When the (11-20) face of Zn4SSeTe2 (P3m1) (d_slab = 8.2 Å) is calculated with PBEsol, the theoretical Eg (direct) is 1.978 eV.
When the (11-20) face of ordered In0.5Ga0.5P (P3m1) (d_slab = 8.0 Å) is calculated with HSE06@PBE, the theoretical Eg (direct) is 2.520 eV. As measured, bulk In0.5Ga0.5P (alloy, F-43m) has a band gap of 1.92 eV (298 K, totally disordered alloy, near 1:1 Ga:In).
When the (110) face of orthorhombic tridymite (SiO2) (C2221) (d_slab = 13.0 Å) is calculated with PBE, the theoretical Eg (direct) is 1.740 eV. As measured, bulk SiO2 (P42/mnm) has an optical gap of 8.75 eV (single crystal, 290 K, optical absorption threshold).
We ran PBEsol on the (100) face of Pb3SSeTe (I4mm) (d_slab = 6.5 Å) and found that its theoretical Eg (direct) is 0.679 eV.
We ran PBEsol on the (010) face of AlInScN3 (Imm2) (d_slab = 8.9 Å) and found that its theoretical Eg (direct) is 1.624 eV.
We ran SCAN on the (11-20) face of ordered In0.5Al0.5Sb (P3m1) (d_slab = 8.9 Å) and found that its theoretical Eg (direct) is 1.474 eV.
We ran PBEsol on InBPSb (P3m1) and found that its theoretical Eg (direct) is 0.476 eV.
We ran PBE on a nanosheet of InS (P63/mmc) (layer count 2) and found that its theoretical Eg (direct) is 1.534 eV. Measurements on bulk InS (Pnnm) find a smallest direct gap of 2.45 eV (single crystal, 290 K, electroreflectance).
We ran PW91 on the (11-20) face of B3As2Sb (P3m1) (d_slab = 7.0 Å) and found that its theoretical Eg (direct) is 0.687 eV.
We ran HSE06 on the (001) face of TiGe2O6 (C2/c) (d_slab = 5.2 Å) and found that its theoretical Eg (direct) is 4.603 eV.
We ran PBEsol on CaCl2 (Fm-3m) and found that its theoretical Eg (direct) is 4.700 eV. Experiment gives CaCl2 (Pnnm) a band gap of 10.5 eV (single crystal, XPS and quantum yield).
When anatase TiO2 is calculated with HSE06, the theoretical Eg (direct) is 3.994 eV. In experiments on it, the smallest direct gap is 3.5 eV (anatase).
When the (11-20) face of PbCdSeTe (P3m1) (d_slab = 4.6 Å) is calculated with HSEsol, the theoretical Eg (direct) is 2.846 eV.
When ordered Hf0.75Zr0.25S2 (P2/m) is calculated with HSE06@PBE, the theoretical Eg (direct) is 1.857 eV.
We ran PBEsol on the (10-10) face of cinnabar-type HgSe (P3121) (d_slab = 6.2 Å) and found that its theoretical Eg (direct) is 0.755 eV. As measured, bulk HgSe (F-43m) has a band gap of 0.0 eV (zero-gap material).
When the (11-20) face of ordered Cd0.25Zn0.75O (P3m1) (d_slab = 8.2 Å) is calculated with HSEsol, the theoretical Eg (direct) is 2.406 eV. In experiments on Cd0.25Zn0.75O (alloy, P63mc), the band gap is 2.46 eV (film, near-band-edge luminescence).
We ran rev-vdW-DF2 on MoWS2Se2 (Pm) and found that its theoretical Eg (direct) is 1.407 eV. As measured, MoWS2Se2 (alloy, P63/mmc) has an optical gap of 1.74 eV (nanostructure, UV-Vis absorbance).
When NaBiO2 (P21/m) is calculated with HSEsol, the theoretical Eg (direct) is 2.777 eV.
When the (11-20) face of ordered AlAs0.2Sb0.8 (R3m) (d_slab = 8.6 Å) is calculated with PBE+D3(BJ), the theoretical Eg (direct) is 1.146 eV.
We ran HSE06@PBE on a film with its surfaces parallel to the (11-20) planes of Al2GaSb3 (~9 Å thick ({110} of the parent cubic lattice), outermost Sb replaced by As) and found that its theoretical Eg (direct) is 1.417 eV.
When the (010) face of GeSiC (Imm2) (d_slab = 3.4 Å) is calculated with PBE+D3(BJ), the theoretical Eg (direct) is 0.350 eV.
When the (010) face of VTlO3 (Pbcm) (d_slab = 21.9 Å) is calculated with AM05, the theoretical Eg (direct) is 2.675 eV.
We ran HSE06@PBE on the (110) surface of K2NaCl3 (I4/mmm) (12.4 Å film) and found that its theoretical Eg (direct) is 6.080 eV.
We ran PBE+D3(BJ) on 3C-SiC (F-43m) and found that its theoretical Eg (direct) is 4.532 eV. Measurements on it find a smallest direct gap of 6.0 eV (cubic, 300 K).